Compound	Symmetry	Case	Theory	Remark	Result	expt.
tetragonal AgTlTe2	No. 119	-	DFT (PBEsol)	-	average electron speed at the Fermi level 8.517 10⁵ m/s	-
elemental ruthenium	-	under biaxial strain of -1% in the (0001) plane	PET-OMat-S (machine-learned potential)	without LO-TO splitting	highest Γ-point phonon frequency 248 1/cm	-
cotunnite-type SnCl2	Pnma	+1.5% biaxial strain in the (100) plane	rev-vdW-DF2	-	mean atomic volume 26.3 Å³/atom	unstrained SnCl2 (Pnma): volume = 26.49 Å³/atom (diffraction)
cubic perovskite BaFeO3	-	+1% biaxial strain parallel to (001), zero out-of-plane strain	DFT (PBEsol)	-	net spin moment 0.71 μB per atom	unstrained BaFeO3 (cubic perovskite, Pm-3m): saturation moment per atom = 0.7 μB (powder, in a saturating field, magnetisation)